Computed values

GeSiC<sub>2</sub> (space group P-4m2) (pressure: 8 GPa) was studied in DD-r²SCANH, where its calculated direct gap E<sub>g</sub>,dir equals 2.940 eV.
Within SCAN+rVV10, AgMgInS<sub>3</sub> (space group Cm) is found to have a formation energy from the elements of -0.9 eV per atom.
Within TM, MgAg<sub>2</sub>Se<sub>4</sub> (space group I4<sub>1</sub>/a) is found to have a volume of 22 Å^3/atom.
Within r2SCAN, Ag4NiAu (space group P4/mmm) is found to have a formation energy from the elements of 0.1 eV per atom.
Within r2SCAN, ZrOTe (space group P4/nmm) is found to have a calculated direct gap E<sub>g</sub>,dir of 1.201 eV.
Zn<sub>2</sub>SSe (space group P3m1) (pressure: 2 GPa) was studied in PBEsol (remark: without LO-TO splitting), where its highest-frequency Γ mode without LO–TO splitting equals 317 cm⁻¹.
TiSn<sub>2</sub> (space group I4/mmm) was studied in PBEsol, where its bulk resistivity × MFP, basal plane equals 9.032 10⁻¹⁶ Ω m² and its ρλ figure of merit for c-axis transport equals 10.18 10⁻¹⁶ Ω m².
Within r2SCAN, ScInZr<sub>4</sub>N<sub>6</sub> (space group C2/m) is found to have an average distance d<sub>avg</sub> from Sc to the 6 nearest atoms of 2.281 Å and an average distance d<sub>avg</sub> from In to the 6 nearest atoms of 2.313 Å.
CaAg2Ga4 (space group I4/mmm) was studied in r²SCAN+SOC, where its density of states N(E) averaged over approximately E<sub>F</sub> ± 0.2 eV equals 0.425 states/eV per atom.
Ti2S3Te (space group P3m1) was studied in r²SCAN+rVV10, where its crystal density equals 4.166 g/cc, its ⟨d<sub>NN</sub>⟩ equals 2.476 Å, its lattice parameter a equals 3.490 Å, its lattice parameter c equals 12.08 Å and its mean distance between the Ti site and its first-shell neighbors equals 2.420 Å.
WPt<sub>2</sub>Cu (space group P4/mmm) (under biaxial strain of -1.5% in the (100) plane) was studied in WC, where its density of states N(E) averaged over approximately E<sub>F</sub> ± 0.2 eV equals 0.451 states/eV per atom and its average electron speed at the Fermi level equals 5.416 10⁵ m/s.
TaNb3AsBi3 (space group Pmm2) (-1.2% uniaxial strain along [010]) was studied in HSE06, where its calculated bandgap energy equals 0.0 eV.
BeZn<sub>2</sub>CdTe<sub>4</sub> (space group Pm) was studied in PBEsol, where its average electron effective mass equals 0.11 mₑ.
Within PET-MAD-S 1.6 (machine-learned potential), CaLaPS (space group R3m) is found to have a highest Γ-point phonon frequency of the simulation cell of 266.9 cm⁻¹.
Within PBE0, In<sub>3</sub>Al<sub>2</sub>As<sub>3</sub>Sb<sub>2</sub> (space group R3m) is found to have a calculated direct gap E<sub>g</sub>,dir of 0.747 eV.
SrAu<sub>2</sub>Al (space group R-3m) was studied in LDA, where its formation energy from the elements equals -0.7 eV per atom.
Within r2SCAN, Fe3CoB2 (space group Fmm2) is found to have a formation energy from the elements of -0.2 eV per atom.
SrScInSnO<sub>6</sub> (space group R3) was studied in evGW0@r²SCAN, where its calculated direct gap E<sub>g</sub>,dir equals 4.649 eV.
Within PBEsol, HfAuCu4 (space group F-43m) (+2% biaxial strain in the (001) plane) (remark: without LO-TO splitting) is found to have a highest-frequency Γ mode without LO–TO splitting of 332 cm⁻¹.
Within PBEsol, tetragonal BaO<sub>2</sub> (space group I4/mmm) (under biaxial strain of -1.5% in the (110) plane) (remark: without LO-TO splitting) is found to have a highest-frequency Γ mode without LO–TO splitting of 931 cm⁻¹. When unstrained BaO2 (I4/mmm) is measured, the highest zone-centre phonon is 843 cm⁻¹ (powder, Raman).
Within TM, Zr3Al (space group Pmmn) (remark: doubtful: the average over energy may be far from the value at the Fermi level itself, and can even change the other way) is found to have a density of states N(E) averaged over approximately E<sub>F</sub> ± 0.2 eV of 0.905 states/eV per atom.
B6P5N (space group P-62m) was studied in r²SCAN+rVV10, where its hole effective mass (harmonic mean over directions) equals 0.241 mₑ and its highest Γ-point phonon frequency of the simulation cell equals 1104 cm⁻¹.
Within PBEsol, LaGaOS<sub>2</sub> (space group Pca2<sub>1</sub>) is found to have an average electron effective mass of 1.45 mₑ.
AuAsTe<sub>4</sub> (space group C2/m) (uniaxial strain ε = +0.75% along [100]) was studied in PBEsol, where its volume equals 26 Å^3/atom.
Ta5NbN6 (space group I4/mmm) was studied in PBEsol, where its shear sound speed (polycrystalline) equals 2.516 km s⁻¹ and its Debye temperature (elastic) equals 364.7 K.
Ba3Au2Zn2As4 (space group P-3m1) (-1.5% uniaxial strain along [1-100]) was studied in BEEF-vdW, where its volume equals 27 Å^3/atom.
BaCrF<sub>6</sub> (space group R-3m) was studied in r2SCAN, where its spin polarisation near the Fermi level equals 100 % and its maximum site-projected spin moment equals 1.783 Bohr magnetons.
Within HSE06, Mg<sub>2</sub>Cd<sub>2</sub>Zn<sub>2</sub>Se<sub>3</sub>S<sub>3</sub> (space group P1) is found to have a volume of 24 Å^3/atom.
Ca2ZnO2Br2 (space group C2/m) was studied in r²SCAN+D3(BJ)-ATM (remark: without LO-TO splitting), where its highest-frequency Γ mode without LO–TO splitting equals 680 cm⁻¹.
Within PET-OMAD-S (machine-learned potential), SrMoIr (space group P4/nmm) is found to have a formation energy from the elements of 0.0 eV per atom.
Cd4S3Te (space group P3m1) was studied in Stillinger-Weber (force field), where its B<sub>0</sub> equals 56 GPa.
MgZn<sub>2</sub>O<sub>3</sub> (space group Cmc2<sub>1</sub>) was studied in PBEsol, where its lowest optical phonon frequency at Γ (imaginary shown as negative) equals 77.82 cm⁻¹, its Tr(κ<sub>L</sub>)/3 at 300 K equals 24.99 W m-1 K-1 and its lattice thermal conductivity (κ<sub>xx</sub> + κ<sub>yy</sub> + κ<sub>zz</sub>)/3 at 300 K with one isotope per element equals 26.70 W m-1 K-1.